Computed values

Formula	Space group	System	Method	Remark	Result	experimental value
Na3LiF4	Pm-3m, cubic	-	PBE+D3	doubtful: the cell and its end members may not have kept one structure	energy relative to the composition-weighted average of LiF and NaF in their Fm-3m forms 53.27 meV/atom	-
Ti4CN3	R-3m, rhombohedral	Cl on the C site (Cl_C), 1-in-4 replacement	GGA-PBEsol	-	substitutional energy 1.67 eV	-
Ta2NbVO10	Pm	-	PET-OMat-S (machine-learned potential)	-	highest zone-center phonon frequency of the computed cell 903.9 cm^-1	-
C14 SrMg2(10-10) slab	P63/mmc, hexagonal	film thickness 11.1 Å	GGA-PBEsol	-	N(E) within ~0.2 eV of E_F 0.901 states/eV per atom	-
cesium hexachlorostannate (Cs2SnCl6)	Fm-3m, cubic	(111) slab, film thickness 11.5 Å	GGA-PBEsol	-	CBM depth below vacuum 4.37 eV	-
chalcostibite copper antimony disulfide(100) slab	-	film thickness 9.0 Å	GGA-PBEsol	-	surface formation energy 0.45 J m-2	-
Th2SiGeO8	I-4m2, tetragonal	In on the Ge site (In_Ge), 1-in-4 replacement	r²SCAN	-	substitutional energy 3.64 eV	-
GST124 (GeSb2Te4)	R3m, rhombohedral	freestanding sheet, 1L nanosheet	HSE	doubtful	CBM depth below vacuum 4.13 eV	-
Cd3Hg2Se2Te3	Cm, monoclinic	Ag on the Hg site (Ag_Hg) (next to 4 Te), 1-in-6 replacement	r²SCAN	-	unit-cell parameter a 7.809 angstrom; b 4.516 angstrom; lattice parameter c 18.64 angstrom; avg. dopant–NN distance (4 neighbors) 2.738 angstrom; volume change per atom -1.052 %	-
indium nitride (InN)	F-43m, cubic	(110) slab, film thickness 8.9 Å	WC	doubtful: it includes the strain energy of another functional's geometry	surface formation energy 1.40 J m-2	-
chalcopyrite silver indium telluride	-	-	WC	doubtful: the gap is so narrow that the bands may be crossed or inverted	theoretical band gap E_g 0.10 eV	band gap 0.95 eV (300 K, thermal gap)
Pb5S4Se	Immm	-	GGA-PBEsol	-	formation energy per atom -0.56 eV/atom	-
HfZrS2Se2	Cm, monoclinic	freestanding sheet, 1L nanosheet	HSE06@PBE	-	IP 6.31 eV	-
AuCu I(110) slab	-	film thickness 12.1 Å	GGA-PBEsol	-	work function Φ 5.01 eV	-
SiGeN2O	P21, monoclinic	-	HSE06@PBE	-	theoretical maximum bandgap in the neighbourhood of the Fermi energy 5.161 eV; theoretical gap between the highest occupied and lowest unoccupied levels 5.161 eV	-
FePd	R-3m	(11-20) surface, 8.0 Å film	GGA-PBEsol	doubtful: differences from other cells or methods may come from unequal k-meshes, smearings or other settings	maximum spin magnetic moment on a single atom 3.019 Bohr magnetons	-
rhombohedral LaGaO3	R-3c	(11-20) surface, 5.5 Å film	GGA-PBEsol	-	CBM depth below vacuum 3.02 eV	-
ZrV2N3	P-3m1	(10-10) surface, 7.8 Å film	vdW-DF2	doubtful: it includes the strain energy of another functional's geometry	surface formation energy 1.66 J m-2	-
CoCu3Al2	R-3m, rhombohedral	Pt on the Cu site (Pt_Cu) (8-fold site), doped with 8.33% platinum	GGA-PBEsol	-	unit-cell parameter a 3.867 angstrom; lattice parameter c 20.11 angstrom; avg. dopant–NN distance (8 neighbors) 2.524 angstrom; volume change per atom 1.177 %	-
TaMo3	R-3m, rhombohedral	neutral antisite Ta on the Mo sublattice (Ta_Mo), 32-atom cell, Ta-rich growth conditions	SevenNet-l3i5 (machine-learned potential)	-	formation energy E_f -0.43 eV	-
HfZrSe4	R-3m, rhombohedral	-	r²SCAN	-	unit-cell parameter a 4.992 angstrom; lattice parameter c 18.58 angstrom	-
MnPd2	Pnma, orthorhombic	neutral vacancy on the Pd sublattice (V_Pd) (site 1 of 2), supercell of 24 atoms	r²SCAN	-	N(E) within ~0.4 eV of E_F 0.339 states/eV per atom; net μ_spin per cell 0.031 Bohr magnetons; maximum spin magnetic moment on a single atom 4.209 Bohr magnetons	-
In2GaAsSb2(010) slab	Imm2, orthorhombic	film thickness 6.7 Å	GGA-PBE	-	IP 4.44 eV	-
HfZr2CN2	P3m1	neutral C vacancy, 24-atom cell, from the pure elements	r²SCAN	-	formation energy E_f 2.23 eV	-
PtCu4	R-3m	-	r²SCAN	-	theoretical band gap E_g 0.00 eV	-
In3GaAl2N6	P3m1	Sc substituting for In (site 3 of 3), 1 in 9	r²SCAN	-	substitutional energy -3.66 eV	-
Sc2BiO4Br(101) slab	P4/mmm, tetragonal	film thickness 10.8 Å	GGA-PBE	-	CBM depth below vacuum 2.80 eV	-
CdCl2	P-3m1	-	vdW-DF-C09	-	volume per atom 24.0 Å3/atom	CdCl2 (R-3m): volume 24.94 Å³/atom (diffraction)
CrB-type scandium monosilicide(001) slab	Cmcm, orthorhombic	film thickness 5.5 Å	GGA-PBEsol	-	work function Φ 3.71 eV	-
Zr2Te2P	-	freestanding sheet	GGA-PBEsol	-	unit-cell parameter a 3.775 angstrom; b 6.534 angstrom; average nearest-neighbor distance ⟨d_NN⟩ 2.716 angstrom; thickness excluding van der Waals radii 6.642 angstrom; mean bond length at the Zr site for 6-fold coordination 2.746 angstrom	-
BiCuSeO(100) slab	P4/nmm, tetragonal	film thickness 4.0 Å	PBE+D3	doubtful: it includes the strain energy of another functional's geometry	surface formation energy 0.68 J m-2	-
PdCdO3	Cc, monoclinic	-	GGA-PBEsol	-	shortest interatomic distance d_min 1.886 angstrom	-